Simulation summary

formula; space group; case; method; remark; result; lab value
Se; C2/m; -; PBE+D3(BJ); -; average volume per atom 22 Å3/atom; Se (P21/c): volume = 29.81 Å³/atom (299 K, diffraction)
Al2Cu3Ru3; R-3m; lattice fixed to that of Ag3Cu3Al2; DFT-PBEsol; -; mean density of states in a window of roughly ±0.2 eV centred on E_F 0.878 states/eV per atom; -
rock-salt NaBr; -; under uniaxial strain of +3% in the [001] direction, other dimensions fixed; GW (G₀W₀@PBE); -; calculated E_g (direct) 6.330 eV; unstrained NaBr (Fm-3m): optical gap = 6.7 eV (lowest absorption peak)
PbCoH3; Cmcm; -; DFT (LDA); without LO-TO splitting; top zone-centre optical mode 1989 cm⁻¹; -